Calculated properties

compound, space group, system, theory, remark, result, observed
MoTaS₂Se₂, P-6m2, cell parameters taken from MoReS₂Se₂, r2SCAN, -, calculated band gap 0.00 eV, -
NiAs-type PtBi, P6₃/mmc, -, r2SCAN, doubtful: it includes the strain energy of another functional's geometry, formation energy -0.28 eV/atom, -
Co2Cu, I4/mcm, -, PBE, doubtful: it includes the strain energy of another functional's geometry, formation energy 0.41 eV/atom, -
MgZn2S3, Pmn21, on the lattice of MgCd2S3, LDA, -, hole mass (harmonic mean over directions) 0.426 m_e, -
anti-Ruddlesden-Popper Na₄OI₂, -, -, PBEsol, -, lowest optical phonon at the zone centre (negative if imaginary) 51.18 cm⁻¹, -
Cu2SbBr, P3m1, -, PBEsol, -, calculated band gap 0.00 eV, -
NbTa₂O₆, P-3m1, -2.4% isotropic strain within the (0001) plane, PBE, without LO-TO splitting, highest zone-center phonon frequency 584 cm-1, -
SnSi4C5, P3m1, "+1.5% biaxial strain in the (0001) plane, other dimensions held", PBEsol, -, mean distance to the nearest neighbour 1.911 Å; shortest distance from Si to its first shell of neighbours 1.852 Å; longest distance from Si to its first shell of neighbours 1.958 Å, -
AlBNP, P3m1, -, PBEsol, -, mean electron effective mass 0.42 m_e, -
TaMo, Cmmm, +2.25% isotropic strain within the (100) plane, r2SCAN, -, density of states within about 0.2 eV of the Fermi level 0.729 states/eV per atom; mean Fermi velocity 6.446 10⁵ m/s, -
TaWAl₆, P-6m2, -, EAM (force field), without LO-TO splitting, highest zone-center phonon frequency 304 cm-1, -
HfZrS₄, -, 2D form, r2SCAN, -, electron affinity 5.18 eV, -
AlNbO₄, P-4m2, -, optB88-vdW, -, volume 10.1 Å³/atom, -
Ga2AlBN4, R3m, -, PET-OMat-S (machine-learned potential), without LO-TO splitting, highest zone-center phonon frequency 1105 cm-1, -
SnGeSeTe, Pmn2₁, -0.75% strain applied along the [100] axis, PBE+SOC, doubtful: the gap is so narrow that the bands may be crossed or inverted, calculated band gap 0.13 eV, -
NiIrSi2, P21, at 12 GPa, PBEsol, -, volume 11.7 Å³/atom, -
Zn6SeS2Te3, P31m, "+1.6% biaxial strain in the (0001) plane, other dimensions held", PBEsol, -, "energy relative to the unstrained cell 5.049 meV/atom; mean in-plane stress, positive in tension 2.038 GPa", -
Ga₂AlP₃, P3m1, +1% isotropic strain within the (11-20) plane, GFN1-xTB (tight binding), -, "energy relative to the unstrained cell 1.919 meV/atom; mean in-plane stress, positive in tension 1.383 GPa", -
Mg₃HfSn₂O₉, P4/mmm, -, PBEsol, -, density 5.453 g/cm³; mean distance to the nearest neighbour 2.159 Å; lattice constant a 4.013 Å; lattice constant c 11.97 Å; mean distance from the Mg site to its 12 nearest neighbours 2.832 Å, -
WMoS₄, P-6m2, +1% strain applied along the [0001] axis, GFN1-xTB (tight binding), doubtful: it relaxed to a cell whose proportions differ from the given one's by over 8%; without LO-TO splitting, highest zone-center phonon frequency 444 cm-1, -
Rb₂PdC₂, P-3m1, +1.5% isotropic strain within the (0001) plane, PBE, -, volume 28.1 Å³/atom, unstrained Rb2PdC2 (P-3m1): volume = 26.30 Å³/atom (diffraction)
zinc-blende AlP, -, +1.5% strain applied along the [001] axis, PBEsol, -, "energy relative to the unstrained cell 1.212 meV/atom; uniaxial stress, positive in tension 1.296 GPa", -
HgBa₂CuO₄, P4/mmm, -, r2SCAN, -, density of states within about 0.2 eV of the Fermi level 0.088 states/eV per atom, -
ZrAs, Fm-3m, +1.5% isotropic strain within the (001) plane, PBEsol, -, volume 20.3 Å³/atom, unstrained ZrAs (P63/mmc): volume = 20.16 Å³/atom (diffraction)